[DFT-PBEsol] ScZnBi (I4/mmm): volume = 22.4 Å³/atom
[rev-vdW-DF2] Ta3SBr7 (Cm), -1.5% uniaxial strain along [010]: reflectance at 589 nm = 25.70 %, refractive index at 589 nm = 2.992, extinction coefficient at 589 nm = 0.414, refractive index at 193 nm = 2.612, extinction coefficient at 193 nm = 1.654
[DFT (LDA)] ZnGeSe (P3m1): density of states within about 0.2 eV of the Fermi level = 0.319 states/eV per atom, mean Fermi velocity = 8.499 10⁵ m/s
[rev-vdW-DF2] tungsten sulfide tetrabromide (WSBr4) (P-1), under 2 GPa: volume = 25.9 Å³/atom [experimental value: WSBr4 (P21/c) at ambient pressure: volume = 29.21 Å³/atom (diffraction)]
[N12] potassium hexaboride (KB6) (Pm-3m): Poisson's ratio (Hill average) = 0.175, longitudinal speed of sound in a polycrystal = 10.78 km/s, transverse speed of sound in a polycrystal = 6.765 km/s, elastic Debye temperature = 1011 K
[DFT-r2SCAN] Cd5Zn2Se7 (R3m), under biaxial strain of +1% in the (0001) plane: hole mass (harmonic mean over directions) = 0.280 m_e, energy relative to the unstrained cell = 1.310 meV/atom, mean in-plane stress, positive in tension = 0.895 GPa
[SCAN+rVV10] GdZnSi (P-6m2): magnetic moment = 2.48 μB/atom
[rVV10] FePdP (P4/nmm) (remark: without LO-TO splitting): highest zone-center phonon = 407 cm-1